{"compound": "Eu3Dy2Si3 (europium dysprosium silicide)", "space_group": "P6_3/mcm, hexagonal", "method": "r2SCAN", "energy of formation [eV per atom]": -0.6}
{"compound": "Cs3FeI5 (cesium iron iodide)", "space_group": "Cmmm, orthorhombic", "method": "r2SCAN+U+rVV10", "energy of formation [eV per atom]": -1.3}
{"compound": "Cd4AlPTe4", "space_group": "P21", "method": "r2SCAN+rVV10", "energy of formation [eV per atom]": -0.5}
{"compound": "LaNi2Rh5B2 (lanthanum nickel rhodium boride)", "space_group": "Cmmm, orthorhombic", "method": "PBEsol", "energy of formation [eV per atom]": -0.4}
{"compound": "Co-Ni-Pt compound Co5NiPt2", "space_group": "P4/mmm, tetragonal", "method": "r2SCAN", "energy of formation [eV per atom]": -0.1}
{"compound": "MgNb4Fe5Sb5 (magnesium niobium iron antimonide)", "space_group": "I-4, tetragonal", "method": "r2SCAN", "energy of formation [eV per atom]": -0.2}
{"compound": "barium cuprate", "space_group": "Pnma, orthorhombic", "method": "HSE06", "energy of formation [eV per atom]": -1.7}
{"compound": "Au2Sc2SnS4 (gold scandium tin sulfide)", "space_group": "Cm, monoclinic", "method": "r2SCAN+rVV10", "energy of formation [eV per atom]": -1.3}
{"compound": "Bi2NaSbO6", "space_group": "P2_1/c, monoclinic", "system": "non-spin-polarized", "method": "r2SCAN+rVV10", "energy of formation [eV per atom]": -1.6}
{"compound": "ScRu3Ge (scandium ruthenium germanide)", "space_group": "P2_1/m, monoclinic", "method": "r2SCAN", "energy of formation [eV per atom]": -0.4}
{"compound": "LaAuRuO4 (lanthanum gold ruthenium oxide)", "space_group": "Pbam, orthorhombic", "method": "r2SCAN", "energy of formation [eV per atom]": -1.9}
{"compound": "CrRuO5", "space_group": "Pnma", "method": "r2SCAN+rVV10", "energy of formation [eV per atom]": -1.5}
{"compound": "In2MgSiN4", "space_group": "Pmn2_1, orthorhombic", "method": "r2SCAN", "energy of formation [eV per atom]": -0.7}
{"compound": "orthorhombic zinc silicon nitride", "method": "r2SCAN", "energy of formation [eV per atom]": -1.0}
{"compound": "Y2Cu2O5", "space_group": "Pbam", "method": "r2SCAN+U", "energy of formation [eV per atom]": -2.4, "measured": "Y2Cu2O5 (Pna21): formation enthalpy = -2210 kJ/mol (powder, 298.15 K)"}
{"compound": "V8ReGe (vanadium rhenium germanide)", "space_group": "P2/m, monoclinic", "method": "PBEsol", "energy of formation [eV per atom]": -0.2}